Calculated properties

Within DFT-HSE06, GaAl3SbPAs2 (space group Imm2) (50% unlike-species pairs, Imm2 ordering) is found to have a volume per atom of 23.8 Å3/atom.
Within DFT-r2SCAN, MnRh2In (space group P4/mmm) (-1% biaxial strain in the (001) plane) is found to have a volume per atom of 15.1 Å3/atom.
Within MACE-MPA-0 (machine-learned potential), the mercury lead sulfide HgPbS2 (space group P-4m2) is found to have a volume per atom of 31.6 Å3/atom.
Within DFT-r2SCAN, RuPt3 intermetallic (space group P4/nmm) (at 2.5 GPa) is found to have a volume per atom of 14.8 Å3/atom.
CuSn4 (space group P3121) was studied in DFT-PBEsol, where its volume per atom equals 23.6 Å3/atom.
Mg3ZnGe8O20 (space group Pm) was studied in rigid-ion Morse (force field), where its volume per atom equals 10.4 Å3/atom.
the magnesium lanthanum lutetium oxide Mg2La3LuO8 (space group Amm2) was studied in MACE-MPA-0 (machine-learned potential), where its volume per atom equals 13.3 Å3/atom.
Within DFT-PBEsol, tetragonal copper cadmium germanium selenide (biaxially strained by -1.5% in the (100) plane) is found to have a volume per atom of 22.5 Å3/atom.
Within DFT (LDA), Al4S4SeTe (space group C2/m) is found to have a volume per atom of 23.7 Å3/atom.
CaSO (space group Imm2) was studied in DFT-r2SCAN, where its volume per atom equals 18.2 Å3/atom.
Within rev-vdW-DF2, the lead nickel selenide Pb3Ni2Se5 (space group Cmmm) is found to have a volume per atom of 24.0 Å3/atom.
La9Co2NiBi3 intermetallic (space group P-3m1) (+1.2% uniaxial strain parallel to [1-100]) was studied in DFT-r2SCAN, where its volume per atom equals 30.8 Å3/atom.
Within DFT-r2SCAN, Ti2IrPtNi2Ga2 (space group P-4m2) is found to have a volume per atom of 13.7 Å3/atom.
Within SevenNet-0 (machine-learned potential), the silver iron tin sulfide Ag2FeSnS4 (space group Fmm2) (biaxially strained by -2% in the (001) plane) is found to have a volume per atom of 22.7 Å3/atom. In experiments on unstrained Ag2FeSnS4 (I-42m), the volume is 22.57 Å³/atom (diffraction).
Within DFT-HSE06, TaGeW2Si2 (space group Amm2) is found to have a volume per atom of 15.0 Å3/atom.
Within DFT-r2SCAN, Ta5VPt2 intermetallic (space group P-4m2) is found to have a volume per atom of 16.8 Å3/atom.
C6Cl2N2S4 (space group P21/c) (at 6 GPa) was studied in r²SCAN+D3(BJ), where its volume per atom equals 13.5 Å3/atom. Measurements on C6Cl2N2S4 (P21/c) at ambient pressure find a volume of 16.90 Å³/atom (293 K, diffraction).
Within PET-OMat-S (machine-learned potential), TaPd7 (space group I4/mmm) is found to have a volume per atom of 15.5 Å3/atom.
Within DFT-PBEsol, Sc5Sb4S (space group I4/mmm) is found to have a volume per atom of 23.0 Å3/atom.
Mn2VGa3 (space group P4/mmm) was studied in DFT-PBEsol, where its volume per atom equals 13.1 Å3/atom.
platinum ditelluride (space group P-3m1) (biaxially strained by -1% in the (0001) plane) was studied in OFR2, where its volume per atom equals 24.5 Å3/atom. As measured, unstrained PtTe2 (P-3m1) has a volume of 24.43 Å³/atom (diffraction).
Pb7SnS6Se2 (space group P2/m) (biaxially strained by -1.5% in the (100) plane) was studied in MACE-MPA-0 (machine-learned potential), where its volume per atom equals 27.3 Å3/atom.
the strontium silver arsenide SrAgAs (space group P-6m2) was studied in DFT-HSE06, where its volume per atom equals 25.5 Å3/atom. In the lab, SrAgAs (P63/mmc) shows a volume of 24.55 Å³/atom (diffraction).
Within DFT-r2SCAN, NaSrTiBiO6 (space group F-43m) is found to have a volume per atom of 12.9 Å3/atom.